Computed values

Compound  Symmetry  Case  Theory  Remark  Cell volume per atom [Å³ per atom]  experiment
cristobalite-like BPO4  -  -  GGA-PBEsol  -  11  volume 10.38 Å³/atom (diffraction)
HfZr3O8  Pmm2, orthorhombic  +0.8% equibiaxial strain in (100)  r²SCAN  -  11  -
LiNbO3-type MgSiO3  -  uniaxial strain ε = +1.5% along [0001]  rigid-ion Morse (force field)  -  9  unstrained MgSiO3 (Pbca): volume 10.39 Å³/atom (diffraction)
SnSi5  Imm2, orthorhombic  under an applied pressure of 1.5 GPa  GGA-PBEsol  -  22  -
TlAlH4  I4/mcm, tetragonal  -  PET-MAD-S 1.6 (machine-learned potential)  -  11  -
hcp Pt  P6_3/mmc, hexagonal  -  EAM (force field)  -  15  Pt (Fm-3m): volume 15.08 Å³/atom (diffraction)
YScTa2O8  P2, monoclinic  +1% equibiaxial strain in (001)  GGA-PBEsol  -  12  -
PtPb3P2  P1, triclinic  -  PET-OMat-S (machine-learned potential)  -  26  -
MgZnHgTe3  Imm2, orthorhombic  -  GGA-PBEsol  -  32  -
L10 NiFe  P4/mmm  +1% uniaxial strain along [001]  revPBE  -  12  unstrained NiFe (P4/mmm): volume 11.49 Å³/atom (diffraction)
LaInN2  P4/mmm, tetragonal  under an applied pressure of 3 GPa  r2SCAN+rVV10  -  16  -
VRuNb2O8  Immm, orthorhombic  -1% equibiaxial strain in (001)  GGA-PBEsol  doubtful  11  -